Calculated properties

## CaCl2-type calcium bromide
B3LYP results
volume: 35.4 Å³/atom
measured: volume 32.74 Å³/atom (diffraction)

## ferroelectric sodium nitrite
HSEsol results
formation energy: -0.91 eV/atom
measured: formation enthalpy -358.65 kJ/mol (298 K)

## pyrite-type manganese ditelluride
DFT (r2SCAN) results
lattice constant a: 6.951 Å
measured: a = 6.954 Å (pyrite)

## spinel tin nitride
vdW-DF3-opt2 results
calculated band gap: 0.35 eV
measured: band gap 1.6 eV (powder, soft X-ray absorption and emission spectroscopy)

## Sr-122 (SrFe2As2) (space group I4/mmm)
vdW-DF2 results
volume: 21.0 Å³/atom
measured: volume 19.04 Å³/atom (diffraction)

## sodium antimonide (NaSb) (space group P2_1/c)
OFR2 results
formation energy: -0.38 eV/atom
measured: formation enthalpy -64 kJ/mol (298 K, thermochemical tables)

## mullite-type PbAlO(BO3)
AM05 results
calculated least direct gap: 3.22 eV

## chalcopyrite copper gallium sulfide
PBE0 results
formation energy: -0.75 eV/atom